First-principles data

| Crystal | Space group | Case | Theory | Remark | Result | observed |
|---|---|---|---|---|---|---|
| monoclinic B2 Co1 Fe2 | P2/m | - | DFT (r2SCAN) | - | calculated band gap E_g 0.0 eV | - |
| KNbO3 | P4mm | -1.5% uniaxial strain along [001] | rSCAN | - | mean atomic volume 13 Å³/atom | unstrained KNbO3 (P4mm): volume = 12.98 Å³/atom (diffraction) |
| monoclinic Al1 As2 Ga1 | P2_1/m | - | DFT (PBEsol) | without LO-TO splitting | maximum zone-center phonon frequency (no LO-TO splitting) 355 cm⁻¹ | - |
| hexagonal La2 Ni2 P1 Si1 | P-6m2 | - | DFT (PBEsol) | - | density of states within about 0.2 eV of the Fermi energy 0.618 states/eV per atom; Hill-averaged shear modulus G_H 41.71 GPa; E_Hill 111.0 GPa; elastic tensor component C11 168.8 GPa; elastic tensor component C12 101.1 GPa; elastic tensor component C13 73.10 GPa | - |
| D022 VNi3 | - | +0.8% uniaxial strain parallel to [001] | MEAM (force field) | without LO-TO splitting | maximum zone-center phonon frequency (no LO-TO splitting) 423 cm⁻¹ | - |
| orthorhombic Ge4 Si1 Sn1 | Imm2 | under an applied pressure of 3 GPa | MACE-MPA-0 (machine-learned potential) | - | min. optical phonon freq. at Γ (imag. as negative) 68.72 cm⁻¹ | - |
| trigonal Ge7 Si3 Sn2 | P3m1 | +1.5% shear, axes [1-100] and [11-20] | SG4 | - | calculated band gap E_g 0.0 eV | - |
| trigonal Mg1 Te2 Zn1 | P3m1 | - | PBEsol on HSE06 bands+SOC | - | μ_n (directional avg., T = 300 K) 639.8 cm²/Vs; basal-plane component of the electron mobility tensor at 300 K 690.1 cm²/Vs; electron mobility μ_e in the c direction at 300 K 539.1 cm²/Vs; p-type carrier mobility at 300 K (orientational average) 75.78 cm²/Vs; in-plane (ab) hole mobility at 300 K 93.54 cm²/Vs; c-axis hole mobility at 300 K 40.24 cm²/Vs | - |
| kotulskite (palladium monotelluride) | P6_3/mmc | +1% equibiaxial strain in (0001), other strain components zero | PET-OMat-S (machine-learned potential) | - | elastic strain energy 2.882 meV/atom; average in-plane stress (tensile positive) 2.058 GPa | - |
| wurtzite ZnTe | P63mc | +1.2% biaxial strain in the (10-10) plane | rev-vdW-DF2 | - | elastic strain energy 1.979 meV/atom; average in-plane stress (tensile positive) 0.972 GPa | - |
| tetragonal Be1 Mg1 Se2 | I-42d | - | DFT (r2SCAN) | - | E_form -1.2 eV/atom | - |
| Ca2PtH4 | I4/mmm | - | DFT (PBEsol) | - | min. optical phonon freq. at Γ (imag. as negative) 124.8 cm⁻¹ | - |